Computed values

AuLi7O4 in R-3m, at 16 GPa by DFT-PBE → hole eff. mass (directional harmonic avg.) 1.652 m_0
In2AlAs3 in Cc by PET-OMAD-S (machine-learned potential) → mean atomic volume 26.3 Å3/atom
ordered AlAs0.25P0.75 in P-43m by PET-MAD-S 1.6 (machine-learned potential) → formation energy from the elements -0.70 eV atom⁻¹
vacancy-ordered double perovskite WRb2Cl6, (111) plane strained biaxially by -3% by SevenNet-l3i5 (machine-learned potential) → mean atomic volume 29.1 Å3/atom; vs measured: unstrained WRb2Cl6 (Fm-3m): volume = 27.42 Å³/atom (293 K, diffraction)
ordered CuIn0.5Al0.5O2 in C2/m by DFT-PBE → mean atomic volume 12.3 Å3/atom
Bi4AsO4I in C2/m by DFT (LDA) (remark: doubtful: it includes the strain energy of another functional's geometry) → formation energy from the elements -1.14 eV atom⁻¹
TaMoW2 in Pmmm by DFT-PBEsol → mean atomic volume 16.0 Å3/atom
TaNb2VO8 in P2/m, (100) plane strained biaxially by -1% by DFT-PBEsol → magnetic moment per atom 0.19 μB per atom
Mn4Mg3O7 in Immm by DFT-PBEsol → DOS near EF (about ±0.4 eV) 0.278 states/eV per atom, near-EF spin polarization 13.57 %, largest local spin magnetic moment μ_spin 4.226 μ_B
wurtzite GaN in P63mc, -1% biaxial strain in the (0001) plane by DFT-PBEsol → static relative permittivity 10.2; vs measured: unstrained GaN (hexagonal, P63mc): static permittivity = 9 (298 K)
B2 NiGa by PET-MAD-S 1.6 (machine-learned potential) (remark: without LO-TO splitting) → highest Γ-point phonon frequency 213 cm⁻¹
Ga2YLaO6 in P4/mmm by DFT-HSE06 → calculated bandgap energy 4.42 eV